Computed values

r2SCAN+U predicts that FeThI$_4$Cl$_2$ (C2/m, no. 12) has a largest local moment of 3.59 Bohr magnetons, a saturation magnetisation μ_0M_s of 0.00 T and a ferromagnetic stabilization energy relative to the lowest competing magnetic order of -2 meV per magnetic atom. r2SCAN meta-GGA gives Sc$_2$NiIr$_5$B (I4mm, no. 107) a largest local moment of 0.59 Bohr magnetons, a saturation magnetisation μ_0M_s of 0.08 T, a magnitude of the spin polarization at the Fermi level of 6 % and a ferromagnetic stabilization energy relative to the lowest competing magnetic order of 29 meV per magnetic atom. DFT (PBE) gives dichromium pentafluoride (Cmmm, no. 65) a largest local moment of 2.64 Bohr magnetons, a saturation magnetisation μ_0M_s of 0.00 T and a ferromagnetic stabilization energy relative to the lowest competing magnetic order of -144 meV per magnetic atom. In the lab, Cr2F5 (C2/c) shows an ordered moment of 2.66 μB (for Cr, 2 K, neutron powder diffraction). DFT (PBE) gives CrMnP (P$\bar{6}$2m, no. 189) a largest local moment of 2.72 Bohr magnetons, a saturation magnetisation μ_0M_s of 0.83 T, a magnitude of the spin polarization at the Fermi level of 40 % and a ferromagnetic stabilization energy relative to the lowest competing magnetic order of 82 meV per magnetic atom. r2SCAN meta-GGA predicts that Ti$_3$VO$_8$ (C222, no. 21) has a largest local moment of 0.79 Bohr magnetons, a saturation magnetisation μ_0M_s of 0.00 T, a magnitude of the spin polarization at the Fermi level of 30 % and a ferromagnetic stabilization energy relative to the lowest competing magnetic order of -12 meV per magnetic atom. r2SCAN+U predicts that manganese(II) orthogermanate (Fddd, no. 70) has a largest local moment of 4.15 Bohr magnetons, a saturation magnetisation μ_0M_s of 0.00 T and a ferromagnetic stabilization energy relative to the lowest competing magnetic order of -32 meV per magnetic atom. r2SCAN meta-GGA gives RhRuO$_4$ (Cmmm, no. 65) a largest local moment of 0.39 Bohr magnetons, a saturation magnetisation μ_0M_s of 0.00 T, a magnitude of the spin polarization at the Fermi level of 0.0 % and a ferromagnetic stabilization energy relative to the lowest competing magnetic order of -20 meV per magnetic atom. r2SCAN meta-GGA predicts that ZrMn$_4$Al$_8$ (I4/mmm, no. 139) has a largest local moment of 2.66 Bohr magnetons, a saturation magnetisation μ_0M_s of 0.58 T, a magnitude of the spin polarization at the Fermi level of 42 % and a ferromagnetic stabilization energy relative to the lowest competing magnetic order of 10 meV per magnetic atom. r2SCAN+rVV10 gives U$_2$ONS$_2$ (P$\bar{4}$m2, no. 115) a largest local moment of 1.42 Bohr magnetons, a saturation magnetisation μ_0M_s of 0.36 T and a magnitude of the spin polarization at the Fermi level of 100 %. r2SCAN meta-GGA predicts that Cr$_3$O$_5$ (C2/c, no. 15) has a largest local moment of 2.22 Bohr magnetons, a saturation magnetisation μ_0M_s of 1.19 T, a magnitude of the spin polarization at the Fermi level of 100 % and a ferromagnetic stabilization energy relative to the lowest competing magnetic order of 51 meV per magnetic atom. r2SCAN meta-GGA gives Li$_2$AgF$_4$ (I4/mmm, no. 139) a largest local moment of 0.57 Bohr magnetons, a saturation magnetisation μ_0M_s of 0.00 T and a ferromagnetic stabilization energy relative to the lowest competing magnetic order of -15 meV per magnetic atom. r2SCAN meta-GGA predicts that MnTe (Cm) has a largest local moment of 4.37 Bohr magnetons, a saturation magnetisation μ_0M_s of 0.00 T and a ferromagnetic stabilization energy relative to the lowest competing magnetic order of -116.1 meV per magnetic atom. As measured, MnTe (NiAs type, P63/mmc) has an ordered moment of 5 μB (for Mn). r2SCAN meta-GGA predicts that Li$_{10}$Ag$_2$O$_7$ (I$\bar{4}$m2, no. 119) has a largest local moment of 0.20 Bohr magnetons, a saturation magnetisation μ_0M_s of 0.00 T, a magnitude of the spin polarization at the Fermi level of 0.0 % and a ferromagnetic stabilization energy relative to the lowest competing magnetic order of -19 meV per magnetic atom. r2SCAN meta-GGA predicts that Cs$_4$CaCr$_3$Cl$_{12}$ (Im$\bar{3}$, no. 204) has a largest local moment of 3.45 Bohr magnetons, a saturation magnetisation μ_0M_s of 0.25 T and a ferromagnetic stabilization energy relative to the lowest competing magnetic order of 57 meV per magnetic atom. r2SCAN+U+rVV10 gives MnI2 (I-42d) a largest local moment of 4.50 Bohr magnetons, a saturation magnetisation μ_0M_s of 0.00 T and a ferromagnetic stabilization energy relative to the lowest competing magnetic order of -33 meV per magnetic atom. Experiment gives MnI2 (trigonal, P-3m1) an ordered moment of 4.6 μB (for Mn, 1.3 K). r2SCAN+U gives MnAl2TiO6 (R3) a largest local moment of 4.10 Bohr magnetons, a saturation magnetisation μ_0M_s of 0.00 T and a ferromagnetic stabilization energy relative to the lowest competing magnetic order of -6 meV per magnetic atom. DFT (PBE) gives La$_3$Os$_2$O$_{10}$ (C2/m, no. 12) a largest local moment of 0.19 Bohr magnetons, a saturation magnetisation μ_0M_s of 0.00 T, a magnitude of the spin polarization at the Fermi level of 0.0 % and a ferromagnetic stabilization energy relative to the lowest competing magnetic order of -1 meV per magnetic atom. r2SCAN meta-GGA predicts that Cu2As2O7 (C2/m) has a largest local moment of 0.69 Bohr magnetons, a saturation magnetisation μ_0M_s of 0.00 T and a ferromagnetic stabilization energy relative to the lowest competing magnetic order of -20 meV per magnetic atom. r2SCAN meta-GGA predicts that Fe$_3$Ir (P4/mmm, no. 123) has a largest local moment of 3.08 Bohr magnetons, a saturation magnetisation μ_0M_s of 2.18 T, a magnitude of the spin polarization at the Fermi level of 12 % and a ferromagnetic stabilization energy relative to the lowest competing magnetic order of 183.6 meV per magnetic atom. r2SCAN meta-GGA predicts that ZrCuZn (Imma, no. 74) has a largest local moment of 0.76 Bohr magnetons, a saturation magnetisation μ_0M_s of 0.32 T, a magnitude of the spin polarization at the Fermi level of 4 % and a ferromagnetic stabilization energy relative to the lowest competing magnetic order of 39 meV per magnetic atom. r2SCAN meta-GGA predicts that SrMn4Bi5 (P63/mmc) (remark: the magnetic order is undecided) has a largest local moment of 4.15 Bohr magnetons, a saturation magnetisation μ_0M_s of 0.67 T, a magnitude of the spin polarization at the Fermi level of 55 % and a ferromagnetic stabilization energy relative to the lowest competing magnetic order of 3 meV per magnetic atom. r2SCAN+U predicts that CrTiO$_4$ (Pmn2$_1$, no. 31) (remark: the magnetic order is undecided) has a largest local moment of 1.91 Bohr magnetons, a saturation magnetisation μ_0M_s of 0.39 T, a magnitude of the spin polarization at the Fermi level of 100 % and a ferromagnetic stabilization energy relative to the lowest competing magnetic order of 2 meV per magnetic atom. r2SCAN meta-GGA gives 9R-BaRuO3 (R-3m) a largest local moment of 0.98 Bohr magnetons. PBE+U gives MnCrO2(OH)2 (Cc) a largest local moment of 3.39 Bohr magnetons, a saturation magnetisation μ_0M_s of 0.17 T and a ferromagnetic stabilization energy relative to the lowest competing magnetic order of -5 meV per magnetic atom.